| formula | space group | case | expt. | theory | remark | result |
|---|---|---|---|---|---|---|
| L12 Ni<sub>3</sub>Co | #221 | - | Ni3Co (alloy, Fm-3m): ordered moment = 1.9 μB (for Co, neutron diffuse scattering) | HSE06 | - | density of states within about 0.2 eV of the Fermi level 0.750 states/eV per atom; spin polarisation near the Fermi level -75.61 %; largest spin moment on one atom 2.135 μB |
| Ag<sub>2</sub>ScBO<sub>4</sub> | #82 | - | - | r2SCAN | - | volume 12.1 Å³/atom |
| LiAu<sub>2</sub>ZnAl | #156 | - | - | PBEsol+D3(BJ) | - | energy of formation -0.38 eV/atom |
| SnB2TiS6 | R-3 | +1% biaxial strain in the (0001) plane, other dimensions held | - | HSE06 | - | theoretical band gap 1.12 eV |
| In<sub>2</sub>SnTe<sub>5</sub> | #1 | - | - | PET-MAD-S 1.6 (machine-learned potential) | - | bulk modulus 15 GPa |
| MoRu<sub>2</sub>Si | #123 | - | - | HSE06 | - | density of states within about 0.2 eV of the Fermi level 0.354 states/eV per atom; mean Fermi velocity 8.064 10⁵ m/s |
| ordered Ba<sub>0.25</sub>Ca<sub>0.75</sub>Sn<sub>2</sub> | #155 | - | - | PET-MAD-S 1.6 (machine-learned potential) | - | energy of formation -0.37 eV/atom |
| CdSn<sub>2</sub>IBr<sub>5</sub> | #8 | - | - | rVV10 | - | highest zone-centre vibration of the computed cell 142.1 cm⁻¹ |
| K<sub>3</sub>RbBeP<sub>2</sub> | #160 | - | - | PBEsol | - | theoretical band gap 1.14 eV |
| RbBiSeTe | #160 | - | - | r2SCAN | doubtful | hole mass (harmonic mean over directions) 1.367 m_e |
| TaAsP | #129 | - | - | PET-OMat-S (machine-learned potential) | - | bulk modulus 137 GPa |
| MgSnTe<sub>2</sub> | #166 | at 1.5 GPa | - | r2SCAN | - | volume 28.6 Å³/atom |